{"compound": "Ag8SF6", "space_group": "R-3", "system": "+1.5% biaxial strain in the (10-10) plane, other dimensions held", "method": "HSE06", "calculated lowest direct band-gap energy E_dir [eV]": 1.313}
{"compound": "palmierite-type Ba3Nb2O8", "space_group": "R-3m", "method": "HSE06", "calculated lowest direct band-gap energy E_dir [eV]": 6.232}
{"compound": "zinc monosulfide", "space_group": "#186", "system": "+3% isotropic strain within the (0001) plane", "lab value": "unstrained ZnS (cubic, F-43m): band gap 3.68 eV (298 K)", "method": "r2SCAN", "calculated lowest direct band-gap energy E_dir [eV]": 2.361}
{"compound": "osmium tetraphosphide", "space_group": "#20", "lab value": "OsP4 (h, triclinic, P-1): band gap 0.6 eV (powder, 450 to 500 K, thermal gap, twice the resistivity activation energy, resistivity vs temperature)", "method": "HSE06", "calculated lowest direct band-gap energy E_dir [eV]": 1.779}
{"compound": "Sr6SnGeNF", "space_group": "#216", "system": "cell parameters taken from Sr6SnPbNF", "method": "evGW0@r2SCAN", "calculated lowest direct band-gap energy E_dir [eV]": 0.490}
{"compound": "NaLi2BrI2", "space_group": "#139", "system": "at 2 GPa", "method": "r2SCAN", "calculated lowest direct band-gap energy E_dir [eV]": 5.141}
{"compound": "boron trisulfide", "space_group": "#36", "system": "+0.5% strain applied along the [100] axis", "method": "r2SCAN", "calculated lowest direct band-gap energy E_dir [eV]": 2.451}
{"compound": "chalcopyrite magnesium silicon nitride", "space_group": "#122", "system": "+1.5% strain applied along the [110] axis", "lab value": "MgSiN2 (Pna21): smallest direct gap 6.35 eV (film, optical transmittance)", "method": "PBEsol0", "calculated lowest direct band-gap energy E_dir [eV]": 5.565}
{"compound": "Ca4Nb2Se9", "space_group": "#176", "method": "r2SCAN", "calculated lowest direct band-gap energy E_dir [eV]": 1.557}
{"compound": "Li3AuCl4", "space_group": "#160", "method": "r2SCAN", "calculated lowest direct band-gap energy E_dir [eV]": 2.112}
{"compound": "double perovskite Sr2AlTaO6", "space_group": "Fm-3m", "method": "DD-RSH-CAM", "calculated lowest direct band-gap energy E_dir [eV]": 6.400}
{"compound": "wurtzite aluminum monophosphide", "system": "-1% isotropic strain within the (0001) plane", "lab value": "unstrained AlP (F-43m): smallest direct gap 3.62 eV (experimental value from Madelung's handbook)", "method": "HSE06", "calculated lowest direct band-gap energy E_dir [eV]": 3.482}
{"compound": "Ca2SSe", "space_group": "#166", "system": "-1.5% isotropic strain within the (0001) plane", "method": "r2SCAN", "calculated lowest direct band-gap energy E_dir [eV]": 3.276}
{"compound": "HfPtSe3Te", "space_group": "P3m1", "method": "mTASK", "calculated lowest direct band-gap energy E_dir [eV]": 1.280}
{"compound": "Rb2CuAuC4", "space_group": "#47", "system": "at 0.5 GPa", "method": "r2SCAN", "calculated lowest direct band-gap energy E_dir [eV]": 1.858}
{"compound": "zinc monoxide", "space_group": "#186", "lab value": "ZnO (wurtzite, P63mc): band gap 3.2 eV", "method": "r2SCAN0", "calculated lowest direct band-gap energy E_dir [eV]": 3.475}